Computed values

Compound & Space group & System & experimental value & Method & Result \\
\hline
K2CuNiCl6 & P21/c & - & - & HSE06+D3 & highest magnetic moment on any atom 1.66 Bohr magnetons; net magnetization 0.00 T \\
Hf$_{4}$Os$_{3}$Ir & #229 & - & - & PBE & density 17.61 g/cc; formation energy with respect to competing phases 33 meV/atom; E$_{coh}$ 7.97 eV/atom; density of states at the Fermi level 0.52 per eV per atom \\
Fe$_{6}$Co$_{6}$Ni$_{4}$H$_{5}$ & #160 & - & - & r2SCAN & formation energy per atom 0.0 eV/atom \\
Co$_{5}$Pd & #164 & - & - & r2SCAN & magnetization M 1.6 μB/atom \\
Ag$_{3}$I$_{2}$Br & #71 & - & - & r2SCAN+rVV10 & formation energy per atom -0.3 eV/atom \\
Na$_{2}$Cu$_{2}$TeO$_{6}$ & #12 & - & - & PBE & calculated band gap 0.8 eV \\
B1 TaC & - & - & shear modulus 216 GPa (room-temperature experiment of Brown et al. 1966), Young's modulus 560 GPa & r2SCAN & modulus of elasticity in shear 232 GPa; Young's modulus 567 GPa \\
CsTiBr$_{3}$ & #194 & - & - & r2SCAN+U+rVV10 & formation energy per atom -1.8 eV/atom \\
PtTh2OCl & P-3m1 & - & - & r2SCAN+rVV10 & magnetization M 0.1 μB/atom \\
Sc$_{3}$PbC & #221 & - & - & PBE & density 6.20 g/cc; formation energy with respect to competing phases -202 meV/atom; E$_{coh}$ 5.32 eV/atom; density of states at the Fermi level 0.54 per eV per atom \\
Sc$_{2}$HfPt$_{5}$ & #123 & - & - & PBE & mean atomic volume 17 Å³ per atom \\
LiEu$_{2}$CuSb$_{2}$ & #187 & - & - & r2SCAN & bulk elastic modulus 45 GPa \\
Y$_{2}$CrTe$_{4}$ & #227 & - & - & PBE & magnetization M 0.6 μB/atom \\
RbScS$_{2}$ & #166 & start: r²SCAN & - & GW (G0W0 from r2SCAN) & calculated band gap 3.5 eV \\
MgCd$_{2}$Bi$_{2}$ & #15 & - & - & PBEsol & density 8.11 g/cc; density of states at the Fermi level 0.24 per eV per atom \\
rhombohedral CrCl$_{3}$ & #148 & u: 6.4, double counting: following, kelvin: 600 & CrCl3 (R-3): optical gap 1.76 eV (single crystal, low-temperature absorbance) & PBEsol+DMFT at 600 K with U = 6.4 eV, paramagnetic & DMFT spectral gap in the paramagnetic state 2.4 eV; largest long-time local moment (z component, paramagnetic DMFT) 3.1 Bohr magnetons; largest equal-time local moment along one axis in DMFT 3.22 Bohr magnetons \\
AuSb$_{2}$ & #205 & - & density 9.98 g/cm³ (aurostibite, synthetic) & r2SCAN & density 9.58 g/cc; formation energy with respect to competing phases -60 meV/atom; E$_{coh}$ 2.90 eV/atom; density of states at the Fermi level 0.42 per eV per atom \\
perovskite BaZrS$_{3}$ & #62 & - & - & r2SCAN & mean atomic volume 25 Å³ per atom \\
La$_{6}$Mn$_{4}$P$_{4}$O$_{7}$ & #115 & - & - & r2SCAN & formation energy per atom -2.5 eV/atom \\
Pb$_{2}$Lu$_{2}$O$_{7}$ & #227 & - & - & r2SCAN & formation energy per atom -2.3 eV/atom \\
ReO$_{2}$ & #225 & - & ReO2 (orthorhombic, Pbcn): density 11.4 g/cm³ (298 K) & PBE & density 12.33 g/cc; formation energy with respect to competing phases 525 meV/atom; E$_{coh}$ 5.66 eV/atom; density of states at the Fermi level 0.81 per eV per atom \\
Ho$_{5}$Tl$_{3}$ & #12 & - & - & isotropic Eliashberg theory in PBEsol & isotropic Eliashberg T$_{c}$ 2.3 K \\
LiVO$_{2}$ & #194 & - & - & r2SCAN & magnetization M 0.0 μB/atom \\
CaEuBe$_{3}$O$_{5}$ & #143 & - & - & r2SCAN & mean atomic volume 12 Å³ per atom \\
KAgO & #139 & - & - & r2SCAN+rVV10 & formation energy per atom -0.9 eV/atom \\
Na$_{2}$FeO$_{4}$ & #63 & - & - & PBE & mean atomic volume 14 Å³ per atom \\
MoSi$_{2}$N$_{4}$ & #160 & - & - & r2SCAN & density 4.67 g/cc; formation energy with respect to competing phases -75 meV/atom; E$_{coh}$ 5.97 eV/atom \\
chalcopyrite LiGaSe$_{2}$ & - & - & LiGaSe2 (Pna21): volume 22.98 Å³/atom (diffraction) & PBE & mean atomic volume 24 Å³ per atom \\
MoBrCl$_{2}$ & #167 & - & - & r2SCAN+U+rVV10 & formation energy per atom -1.1 eV/atom \\
AlReO$_{4}$ & #13 & - & - & r2SCAN & magnetization M 0.0 μB/atom \\
LiClO$_{4}$·H$_{2}$O & #1 & - & - & a fit to the RPA's screening (on r2SCAN's bands) & screening parameter 1.39 Å⁻¹ \\
MoOBr$_{2}$ & #71 & - & - & r2SCAN+U+rVV10 & density 4.98 g/cc; formation energy with respect to competing phases 62 meV/atom; density of states at the Fermi level 0.11 per eV per atom \\